Computed values

Cs2CdSe2O6 (R-3m) / MS2 / theoretical E_g 4.44 eV
ordered Hf0.25Zr0.75O2 (P-4m2), +0.8% uniaxial strain parallel to [110] / GLLB-SC / electron band mass 1.10 m_0
CuPt-ordered InAlP2 (R3m) / GFN1-xTB (tight binding) / V/N 23.8 Å³/atom
TiMoNi2Si4 (P2/m) / DFT (PBE) / DOS near E_F (about ±0.2 eV) 0.499 states/eV per atom
ZnCo3C (Pm-3m), same cell size and shape as MgCo3C / DFT (PBE) / net spin moment 0.22 Bohr magnetons per atom
NiAu2O4 (I41/a), -0.5% biaxial strain in the (001) plane / DFT (PBE) / lattice parameter along the a axis 5.523 angstrom / lattice constant c 11.19 angstrom / mass density 10.05 g/cm³ / avg. NN distance r_NN 1.928 angstrom / minimum distance from O to its nearest neighbors 1.875 angstrom / maximum first-shell bond length around oxygen 2.076 angstrom
wurtzite InN (P63mc), -0.75% biaxial strain in the (0001) plane / HSE06 hybrid DFT / theoretical min. direct gap 0.730 eV; vs measured: unstrained InN (P63mc): band gap = 0.7 eV (photoluminescence)
fluorite-type SiO2 / DFT (PBEsol) / theoretical min. direct gap 1.893 eV; vs measured: SiO2 (P42/mnm): optical gap = 8.75 eV (single crystal, 290 K, optical absorption threshold)
K2As2SnS6 (P-3), +1.5% strain along the [11-20] axis, no transverse cell relaxation / HSE03 / theoretical E_g 1.82 eV; vs measured: K2As2SnS6 (P-3): optical gap = 1.89 eV (at an unstated temperature, by diffuse reflectance, on a powder)
tetragonal perovskite PbTiO3, at 2.5 gigapascals / DFT (PBEsol) / volume change -3.267 %
La3Pt3Bi4 (I-43d) / optB88-vdW (remark: doubtful: it includes the strain energy of another functional's geometry) / E_form -0.88 eV per atom
ordered Hf0.75Ti0.25O2 (Immm) / rev-vdW-DF2+U / theoretical E_g 3.17 eV
ordered Hf0.25Zr0.25Ti0.5O2 (Pm), [001]–[010] shear strain: +4.5% / DFT (PBEsol) / strain energy per atom 4.419 meV/atom / shear stress component 1.680 GPa
ScCrH2 (Pmmm), +2% strain along the [001] axis, no transverse cell relaxation / MACE-MPA-0 (machine-learned potential) (remark: without LO-TO splitting) / maximum zone-center phonon frequency (no LO-TO splitting) 1317 cm⁻¹
ordered WSe1.5Te0.5 (Pmc21) / PBE+D3(BJ) / E_form -0.42 eV per atom
L12-ordered NiPd3 / DFT-LDA / DOS near E_F (about ±0.2 eV) 1.920 states/eV per atom / mean carrier speed at the Fermi energy 2.494 10⁵ m/s / spin polarization near the Fermi level -51.80 % / largest atomic spin magnetic moment 0.779 μB
CuAu-ordered In0.5Ga0.5Sb / SevenNet-l3i5+D3(BJ) (machine-learned potential) / V/N 31.5 Å³/atom
HgTe (P3221) / PBE+D3(BJ) / C33 51.90 GPa / C44 19.78 GPa / Poisson's ratio from the Hill-averaged bulk and shear moduli 0.281; vs measured: HgTe (F-43m): Poisson's ratio = 0.35 (290 K, Hill average from single-crystal stiffnesses)
PbHgSe2 (P-6m2) / PET-OMat-S+D3(BJ) (machine-learned potential) / V/N 33.9 Å³/atom
Ni3Ag3Sn2 (Amm2) / DFT (PBEsol) / V/N 15.3 Å³/atom
MnFeCo3Ni3 (R-3m) / SevenNet-0 (machine-learned potential) / bulk modulus B 129 GPa
SiPCl (Ima2) / PET-MAD-S 1.6+D3(BJ) (machine-learned potential) (remark: doubtful: it relaxed to a cell whose proportions differ from the given one's by over 8%) / G_H 7.92 GPa / Hill-averaged Young's modulus 20.27 GPa / Poisson's ratio from the Hill-averaged bulk and shear moduli 0.280
RuVO3 (R3c) / DFT (PBE) (remark: not the ground state) / mass density 6.589 g/cm³ / avg. NN distance r_NN 1.959 angstrom / lattice parameter along the a axis 4.838 angstrom / lattice constant c 14.92 angstrom / mean distance d_avg of the 6 nearest atoms from the Ru site 2.060 angstrom
ordered AlAs0.75Sb0.25 (Cm) / DFT (PBE) / V/N 25.2 Å³/atom
GaSe, sheet, +4% biaxial strain in its plane / HSE06 hybrid DFT / theoretical min. direct gap 2.216 eV
BaCaOSe (P4/mmm), at 3 gigapascals / DFT-LDA / electron band mass 0.37 m_0
InAl2As2Sb (Cm) / DFT (PBE) / theoretical E_g 0.58 eV
YScN2 (P4/mmm) / RPBE / bulk modulus B 165 GPa
TbMnGe2 (Immm) / DFT (PBE) / lattice parameter along the a axis 4.379 angstrom / lattice parameter b 8.862 angstrom / lattice constant c 15.69 angstrom
CrTeO6 (P4/mbm) / PET-OMat-S (machine-learned potential) / lowest optical-branch frequency at the BZ center (negative for an imaginary mode) -248.1 cm⁻¹
LaBO3 (Pnma), at 6 gigapascals / r2SCAN meta-GGA / V/N 11.8 Å³/atom; vs measured: LaBO3 (Pnma) at ambient pressure: volume = 12.39 Å³/atom (296 K, diffraction)
CrTiCN (R3m), -3% (0001) biaxial strain, out-of-plane dimension fixed / DFT (PBEsol) / DOS near E_F (about ±0.2 eV) 0.679 states/eV per atom / mean carrier speed at the Fermi energy 2.213 10⁵ m/s / spin polarization near the Fermi level 39.49 % / strain energy per atom 27.91 meV/atom / average in-plane stress (tensile positive) -19.43 GPa